First-principles data

Sn₃TiBa₄O₁₂ [Im3̄m]; GGA-PBE; formation energy: -2.40 eV/atom
ReMoS₄ [P3̄m1], at 1 GPa; PBE+D3(BJ); lattice constant a: 3.126 Å; lattice constant c: 23.64 Å; density: 6.812 g/cm³; mean distance to the nearest neighbour: 2.393 Å; shortest distance from Re to its first shell of neighbours: 2.381 Å; longest distance from Re to its first shell of neighbours: 2.412 Å
zinc-blende SiSn; SCAN (remark: doubtful: it includes the strain energy of another functional's geometry); energy relative to the R-3m structure: -74.26 meV/atom
CsCl-type TlBr [Pm-3m]; WC; hole mass (harmonic mean over directions): 0.307 m_e [measured: hole mass 0.7 m_e (cubic, polaron)]
PdY₂O₄ [I4/mmm]; GGA-PBEsol; volume: 12.7 Å³/atom
TiPbSb₂ [R3m], -2.4% uniaxial strain along [0001]; GGA-PBE (remark: without LO-TO splitting); highest zone-center phonon: 246 cm-1
AlMn₆BSb [P6̄]; GGA-PBE; density: 7.173 g/cm³; mean distance to the nearest neighbour: 2.300 Å; lattice constant a: 6.595 Å; lattice constant c: 3.006 Å; mean distance from the Mn site to its first shell of neighbours: 2.633 Å
cadmium(II) chloride [R3̄m], +1.5% biaxial strain in the (0001) plane; PBE+D3(BJ) (remark: without LO-TO splitting); highest zone-center phonon: 220 cm-1
antifluorite dirubidium selenide [Fm3̄m]; r²SCAN; lattice constant a: 8.052 Å; density: 3.179 g/cm³; mean distance to the nearest neighbour: 3.487 Å; shortest distance from Se to its first shell of neighbours: 3.487 Å; longest distance from Se to its first shell of neighbours: 3.487 Å [measured: a = 8.01 Å (quoted from the D'Ans-Lax handbook), density 3.22 g/cm³]
Al₄NP₂As [R3m]; GFN1-xTB (tight binding); elastic constant C44: 26.08 GPa
In₂BSbAs₂ [Imm2], -2.25% biaxial strain in the (001) plane, other dimensions held; HSE06@PBE (remark: doubtful: the k-points may have missed a band edge, or a crossing of bands); calculated band gap: 0.89 eV
Nb₅TaN₆ [Cm]; GGA-PBE; shortest distance from Ta to its first shell of neighbours: 2.195 Å; longest distance from Ta to its first shell of neighbours: 2.207 Å